Computed values

* rock-salt silver chloride (space group Fm-3m): MS2 compression modulus 49 GPa; vs experimental value: bulk modulus = 43.4 GPa (295 K, from elastic constants)
* half-Heusler CoHfSb (space group F-43m): vdW-DF2 compression modulus 116 GPa
* ZnCr2O4 (space group Fd-3m): vdW-DF3-opt2 compression modulus 188 GPa; vs experimental value: bulk modulus = 183.1 GPa (spinel)
* dolomite calcium magnesium carbonate: r2SCAN compression modulus 101 GPa; vs experimental value: bulk modulus = 94.9 GPa (dolomite)
* B1 tantalum carbide: r²SCANh compression modulus 350 GPa; vs experimental value: bulk modulus = 283 GPa (rock salt, single crystal, from measured single-crystal elastic constants)
* cadmium orthosilicate (Cd2SiO4) (space group Fddd): vdW-DF-cx compression modulus 124 GPa; vs experimental value: bulk modulus = 119.5 GPa (by diffraction, on a single crystal)
* iridium (Ir): OFR2 compression modulus 384 GPa; vs experimental value: bulk modulus = 364 GPa
* L10 IrNb: rVV10 compression modulus 249 GPa; vs experimental value: bulk modulus = 301 GPa (CuAu type)